{"compound": "In1 Pt3", "space_group": "#221", "system": "same cell size and shape as Pt3Ag", "method": "RPBE", "mean carrier speed at the Fermi energy [10⁵ m/s]": 4.196}
{"compound": "Cu2 Ni1", "space_group": "#139", "method": "GGA-PBEsol", "mean carrier speed at the Fermi energy [10⁵ m/s]": 4.686, "direction-averaged Drude plasma frequency [eV]": 6.317, "basal-plane Drude plasma energy ħω_p [eV]": 6.455, "Drude plasma frequency for light polarized along c [eV]": 6.030, "ρ0λ averaged over transport directions [10⁻¹⁶ Ω m²]": 6.759, "(ρλ)_ab [10⁻¹⁶ Ω m²]": 6.135}
{"compound": "dhcp aluminum", "method": "LDA (VWN)", "remark": "doubtful", "mean carrier speed at the Fermi energy [10⁵ m/s]": 13.10}
{"compound": "wurtzite manganese telluride", "space_group": "#186", "system": "under 3 GPa", "method": "GGA-PBE", "mean carrier speed at the Fermi energy [10⁵ m/s]": 1.753, "highest spin moment of any atom [μB]": 4.306, "enthalpy relative to the zinc-blende phase [meV atom⁻¹]": 0.440, "expt.": "MnTe (P63/mmc) at ambient pressure: ordered moment = 4.35 μB (single crystal, for Mn, single-crystal neutron diffraction at 90 K)"}